BLYP run on Zr2Ti2CrN5 [I4/mmm], (110) surface, 4.4 Å film finished: magnetic moment = 0.31 μ_B/atom
SCAN+rVV10 run on Cr1 Er1 O3(100) surface [Pnma, orthorhombic], 5.5 Å film finished: magnetic moment = 1.20 μ_B/atom
rVV10 run on Te4 V1 Zr1 [P2/m, monoclinic], two-dimensional crystal, 1 layer finished: magnetic moment = 0.24 μ_B/atom
r²SCAN+rVV10 run on Ni5 Si1(001) surface [Pmmn, orthorhombic], 9.8 Å film finished: magnetic moment = 0.33 μ_B/atom
HSE06 run on La1 O6 Ru1 Sb1(11-20) surface [P312, trigonal], 7.9 Å film finished: magnetic moment = 0.22 μ_B/atom
BEEF-vdW run on Fe2 Ni1(100) surface [Pnma, orthorhombic], 10.0 Å film finished: magnetic moment = 2.02 μ_B/atom
LDA run on inverse Heusler Mn2CoGe finished: magnetic moment = 0.75 μ_B/atom [experiment: saturation moment per atom 0.7475 μB (polycrystal, 5 K, SQUID)]
BEEF-vdW run on ZrCo2Ni4 [I4/mmm], (101) surface, 7.3 Å film finished: magnetic moment = 0.62 μ_B/atom
HSE06 run on Cr2 O3, film, in (010) orientation,, about 8 Å thick, with Mn for the outermost Cr finished: magnetic moment = 1.40 μ_B/atom
MS1 run on Co2 Ni1 [I4/mmm, tetragonal] finished: magnetic moment = 1.44 μ_B/atom
PBEsol+SOC run on Co1 Ni1 Pd1 Pt1 [I-4m2, tetragonal] finished: magnetic moment = 0.78 μ_B/atom
HSE06 run on Mn1 Pt2 Zr1(100) surface [I-4m2, tetragonal], 7.8 Å film finished: magnetic moment = 1.16 μ_B/atom
HSE06 run on Fe8 In1 [C2/m, monoclinic] finished: magnetic moment = 2.49 μ_B/atom
r2SCAN run on Fe8 Ga1(110) surface [I4/mmm, tetragonal], 6.0 Å film finished: magnetic moment = 2.45 μ_B/atom
PBEsol run on Al2 Ir1 V1(110) surface [Fm-3m, cubic], 8.5 Å film finished: magnetic moment = 0.61 μ_B/atom
r2SCAN run on As1 Ni1 Sc2, film, in (010) orientation,, about 9 Å thick (on the ordered crystal's own axes), with Au for the outermost Ni finished: magnetic moment = 0.11 μ_B/atom